Calculated properties

crystal; symmetry; case; theory; remark; result; measured
O₉Pb₃Sn₂Zr; Cm; -; GGA-PBEsol; -; mean atomic volume 14.0 Å³/atom; -
S₄SnZr; P2/m; at 0.5 GPa; PBE+D3(BJ); -; wavenumber of the lowest-lying optical phonon at the Brillouin zone centre (negative if imaginary) 41.47 cm^-1; -
La3Al2GaO9; P-3m1; -; GGA-PBE; -; "length of lattice vector a 5.436 Å; unit cell dimension c 6.661 Å; density 6.666 g/cc; ⟨d_NN⟩ 2.066 Å"; -
Cl₃Y; -; sheet; r²SCAN; -; IP 8.76 eV; -
MoN; P6₃mc; -; GGA-PBEsol; -; E_f -0.29 eV per atom; MoN (phase not stated): formation enthalpy -70 kJ/mol
TaSnTe4; -; sheet, +3% biaxial strain in its plane; GGA-PBE; -; E_vac − E_F 5.23 eV; -
MnPd; Pm3̄m; -; optB86b-vdW; "not the ground state; doubtful"; spin polarization around the Fermi energy -44.46 %; -
IrNi₃Si₈; R3̄m; -; LAK; -; density of states within about 0.4 eV of the Fermi energy 0.226 states/eV per atom; -
B₂CoFe; P2₁/m; -; MACE-MPA-0 (machine-learned potential); -; mean atomic volume 7.8 Å³/atom; -
CsCl-type AuY; -; -; GGA-PBEsol; -; "density of states within about 0.2 eV of the Fermi energy 0.593 states/eV per atom; mean Fermi velocity ⟨v_F⟩ 6.096 10⁵ m/s; VRH shear modulus G 36.13 GPa; aggregate Young's modulus Y (VRH) 96.33 GPa; C11 140.4 GPa; C12 74.20 GPa"; -
Ba₂O₆TiZr; P4/mmm; +1% equibiaxial strain in (100); PBE+U; doubtful; direction-averaged hole mass m_h (harmonic mean) 1.225 m₀; -
GeSe₆Sn₂; P3̄1m; +1.2% equibiaxial strain in (0001); r2SCAN+D3(BJ); -; "length of lattice vector a 6.576 Å; unit cell dimension c 6.158 Å; density 5.645 g/cc; ⟨d_NN⟩ 2.621 Å; distance from tin to the closest atom in its first coordination shell 2.715 Å; longest Sn–neighbour distance in the first coordination sphere 2.715 Å"; -
CoMnO₆Sr₂; P4/mmm; -; PET-OMat-S (machine-learned potential); -; mean atomic volume 11.6 Å³/atom; -
InN₂Y; P2₁/m; -; PET-OMAD-S (machine-learned potential); -; "polycrystalline transverse sound velocity 3.681 km/s; Θ_D (elastic) 511.4 K"; -
AlGaSb₃Tl; Imm2; -; GGA-PBEsol; -; "density 5.885 g/cc; ⟨d_NN⟩ 2.702 Å; length of lattice vector a 4.445 Å; b 4.454 Å; unit cell dimension c 18.99 Å; average distance from the Tl site to its 4 nearest neighbors 2.838 Å"; -
HgSe₂Zn; P3m1; -0.8% equibiaxial strain in (0001); r²SCAN; -; computed bandgap 0.00 eV; -
orthorhombic LaO₃Y; -; initial space group Pna21; r²SCAN; -; mean atomic volume 15.3 Å³/atom; -
Ca₄Cr₆O₁₆Re; C2; -; r²SCAN; -; maximum local spin moment 3.560 μ_B; -
NbO₆ScSr₂; Pmm2; -; MACE-MPA-0 (machine-learned potential); without LO-TO splitting; highest phonon wavenumber at q = 0 (without LO–TO splitting) 761 cm^-1; -
Al₃CoNi₂; P2/m; -; DFT-LDA; -; computed bandgap 0.00 eV; -
BaO₃Sr₂; P3̄m1; uniaxially strained by -2% along [0001]; RPBE; -; computed minimum direct band gap 2.849 eV; -
α-O₈P₂Sr₃; R3̄m; uniaxially strained by +1% along [112̄0]; PBE0@PBE; -; computed minimum direct band gap 8.364 eV; -
CuAlSiSe4; I-4; -; rSCAN; -; electron effective mass m* 0.22 m₀; -
HfZrCN; P2/m; -0.5% uniaxial strain along [001]; rev-vdW-DF2; -; computed bandgap 0.00 eV; -
Ge₂SiSn; P3m1; -; PET-OMat-S (machine-learned potential); -; E_f 0.09 eV per atom; -
Te₂Zr; -; sheet, lattice fixed to that of TiTe₂; r²SCAN; -; density of states within about 0.2 eV of the Fermi energy 0.331 states/eV per atom; -
β-Si3N4; P63/m; -; revPBE; -; relative total energy (I4̄3d phase taken as zero) -97.06 meV/atom; -
L12-ordered Au₃Cu; -; uniaxially strained by -1% along [001]; GGA-PBEsol; -; mean atomic volume 15.7 Å³/atom; unstrained Au3Cu (Pm-3m): volume 15.58 Å³/atom (diffraction)
Si₄TiZr; F222; +1.6% equibiaxial strain in (001); DFT-LDA; -; mean atomic volume 15.2 Å³/atom; -
HfO₈Ti₂Zr; Pm; -; SCAN; doubtful; direction-averaged hole mass m_h (harmonic mean) 1.847 m₀; -
alpha-PbO2-type SnO2; Pbcn; -; GGA-PBE; -; mean atomic volume 12.2 Å³/atom; SnO2 (P42/mnm): volume 11.97 Å³/atom (diffraction)
CFeO₂Sr; P4/mmm; uniaxially strained by -0.75% along [001]; RPBE; -; computed bandgap 0.00 eV; -